Calculated properties

We ran PBEsol on v$_\text{Y}^{0}$ (site 1 of 3) in Y$_{5}$ScSb$_{6}$ (C2/m, no. 12) (supercell of 36 atoms) and found that its density of states within about 0.4 eV of the Fermi level is 0.297 states/eV per atom.
When ZnV2O4 (Fd-3m) is measured, the ordered moment is 0.65 μB (for V, in the slightly tetragonal phase below 51 K, at 1.8 K, by neutron diffraction, on a powder). We ran BEEF-vdW on cubic spinel ZnV$_{2}$O$_{4}$ (remark: not the ground state) and found that its density of states within about 0.4 eV of the Fermi level is 0.591 states/eV per atom, its spin polarisation near the Fermi level is 88.63 % and its largest spin moment on one atom is 1.812 μB.
We ran HSE06 on Ca$_{2}$La$_{2}$Ru (P2/m, no. 10) and found that its density of states within about 0.4 eV of the Fermi level is 0.747 states/eV per atom.
When H$_\text{i}^{0}$ in CaSc$_{2}$Zr$_{3}$N$_{6}$ (P$\bar{1}$, no. 2) (supercell of 36 atoms) is calculated with r²SCAN, the density of states within about 0.4 eV of the Fermi level is 0.175 states/eV per atom.
When Au$_\text{Pd}$ in PdPtNi$_{2}$Ge$_{2}$ (P4mm, no. 99) (1/4 substitution) is calculated with WC, the density of states within about 0.4 eV of the Fermi level is 0.300 states/eV per atom.
When ScTi$_{5}$N$_{6}$ (C2/m, no. 12) is calculated with HSEsol, the density of states within about 0.4 eV of the Fermi level is 0.302 states/eV per atom.
When LaAuGa$_{6}$ (P4/mmm, no. 123) is calculated with r²SCAN, the density of states within about 0.4 eV of the Fermi level is 0.263 states/eV per atom.
We ran r²SCAN on ZrHfTa$_{3}$Co (I4/mmm, no. 139) and found that its density of states within about 0.4 eV of the Fermi level is 1.088 states/eV per atom and its energy of mixing from ZrHf4Co and ZrTa4Co in the P4/mmm structure is 7.069 meV/atom.
When D022 MoNi$_{3}$ (I4/mmm, no. 139) is calculated with PBEsol, the density of states within about 0.4 eV of the Fermi level is 0.784 states/eV per atom.
When Sc8Te (P-62m) is calculated with PBEsol, the density of states within about 0.4 eV of the Fermi level is 1.179 states/eV per atom.
When Hf$_\text{i}^{0}$ in HfNi$_{2}$Si$_{3}$ (C2/m, no. 12) (supercell of 48 atoms) is calculated with r²SCAN, the density of states within about 0.4 eV of the Fermi level is 0.401 states/eV per atom.
When Sc2Fe3Ir (R-3m) is calculated with PBEsol, the density of states within about 0.4 eV of the Fermi level is 0.911 states/eV per atom, the spin polarisation near the Fermi level is -12.49 % and the largest spin moment on one atom is 1.808 μB.
When RhAgP$_{2}$O$_{8}$ (C2/m, no. 12) is calculated with r²SCAN, the density of states within about 0.4 eV of the Fermi level is 0.429 states/eV per atom, the spin polarisation near the Fermi level is -21.86 % and the largest spin moment on one atom is 0.439 μB.
We ran PBEsol on Pb$_\text{Al}$ in Ac$_{2}$VAlO$_{6}$ (Fm$\bar{3}$m, no. 225) (1/4 substitution) (remark: doubtful: the cell isn't fully relaxed) and found that its density of states within about 0.4 eV of the Fermi level is 0.349 states/eV per atom, its spin polarisation near the Fermi level is 89.41 %, its net spin moment of the cell is 8.592 μB and its largest spin moment on one atom is 1.793 μB.
When Ag$_\text{Mo}$ (next to 4 Nb and 4 W) in Nb$_{3}$W$_{2}$Mo$_{4}$ (P$\bar{3}$m1, no. 164) (1/16 substitution) is calculated with N12, the density of states within about 0.4 eV of the Fermi level is 0.600 states/eV per atom.
When v$_\text{Ru}^{0}$ in RuCo$_{3}$ (P$\bar{6}$m2, no. 187) (supercell of 36 atoms) is calculated with r²SCAN, the density of states within about 0.4 eV of the Fermi level is 1.008 states/eV per atom, the spin polarisation near the Fermi level is -38.05 % and the largest spin moment on one atom is 1.939 μB.
When a neutral Rh-on-Y antisite (next to 3 Mg, 12 Rh and 1 Y) in MgY3Rh8 (Cm) (36-atom cell) is calculated with HSE06, the density of states within about 0.4 eV of the Fermi level is 0.564 states/eV per atom.
We ran PBEsol on v$_\text{C}^{0}$ in Hf$_{3}$AlC$_{2}$ MAX phase (supercell of 36 atoms) and found that its density of states within about 0.4 eV of the Fermi level is 0.322 states/eV per atom.
We ran HSE06+D3(BJ) on Sc$_{3}$CF$_{3}$ (R$\bar{3}$, no. 148) and found that its density of states within about 0.4 eV of the Fermi level is 0.334 states/eV per atom.
When v$_\text{O}^{0}$ (6-fold site) in tetragonal SrNbO$_{3}$ (supercell of 40 atoms) is calculated with TM, the density of states within about 0.4 eV of the Fermi level is 0.306 states/eV per atom.
When Pb$_\text{Ge}$ (site 2 of 3) in Ca$_{2}$Pt$_{3}$NiGe$_{4}$ (C222, no. 21) (1/12 substitution) is calculated with BEEF-vdW, the density of states within about 0.4 eV of the Fermi level is 0.524 states/eV per atom.
We ran HSEsol on MgYCu (P$\bar{6}$2m, no. 189) and found that its density of states within about 0.4 eV of the Fermi level is 0.688 states/eV per atom.
When Ba$_{2}$Zn$_{4}$Ga$_{3}$Ge (C222, no. 21) is calculated with r2SCAN+rVV10+SOC, the density of states within about 0.4 eV of the Fermi level is 0.427 states/eV per atom.
When In$_\text{Al}$ (11-fold site) in epsilon-Fe$_{5}$Al$_{8}$ (1/16 substitution) is calculated with r2SCAN+rVV10, the density of states within about 0.4 eV of the Fermi level is 0.376 states/eV per atom, the spin polarisation near the Fermi level is -36.79 %, the net spin moment of the cell is 16.62 μB and the largest spin moment on one atom is 2.326 μB.
When In$_\text{Cd}$ in Ba$_{2}$Cd (I4/mmm, no. 139) (1/9 substitution) is calculated with PBEsol, the density of states within about 0.4 eV of the Fermi level is 0.996 states/eV per atom.
We ran r²SCAN on Sc substituting for Ta in TaCo2Cu (Fm-3m) (1 in 8) (remark: doubtful: the average over energy may be far from the value at the Fermi level itself, and can even change the other way) and found that its density of states within about 0.4 eV of the Fermi level is 0.580 states/eV per atom.
We ran rev-vdW-DF2 on Ga$_\text{i}^{0}$ in Ba$_{3}$CaGa$_{3}$ (P6$_{3}$/mmc, no. 194) (supercell of 42 atoms) and found that its density of states within about 0.4 eV of the Fermi level is 0.602 states/eV per atom.
We ran vdW-DF-cx on I$_\text{S}$ (next to 1 Mo and 2 W) in SnW$_{2}$MoS$_{8}$ (Pmm2, no. 25) (1/16 substitution) and found that its density of states within about 0.4 eV of the Fermi level is 0.274 states/eV per atom.
As measured, MoB (α, I41/amd) has a Young's modulus of 345 GPa (298 K). When MoB (Pnma, no. 62) is calculated with HSE06, the density of states within about 0.4 eV of the Fermi level is 0.386 states/eV per atom, the shear modulus (Hill average) is 149.8 GPa, the Young's modulus (Hill average) is 391.6 GPa, the Poisson's ratio (Hill average) is 0.307, the longitudinal speed of sound in a polycrystal is 7.863 km/s and the transverse speed of sound in a polycrystal is 4.149 km/s.
We ran LDA on Hf$_\text{Ta}$ in ordered Ta$_{0.5}$Nb$_{0.5}$W (P4/mmm, no. 123) (1/8 substitution) and found that its density of states within about 0.4 eV of the Fermi level is 0.776 states/eV per atom.
When v$_\text{Ag}^{0}$ (site 5 of 7) in Au$_{3}$Ag$_{7}$In$_{2}$ (P3m1, no. 156) (supercell of 48 atoms) is calculated with r²SCAN, the density of states within about 0.4 eV of the Fermi level is 0.310 states/eV per atom.
We ran r2SCAN+SOC on In$_\text{Sn}$ (site 4 of 6) in Pd$_{6}$NiAu$_{2}$Sn$_{6}$ (P3m1, no. 156) (1/18 substitution) and found that its density of states within about 0.4 eV of the Fermi level is 0.389 states/eV per atom.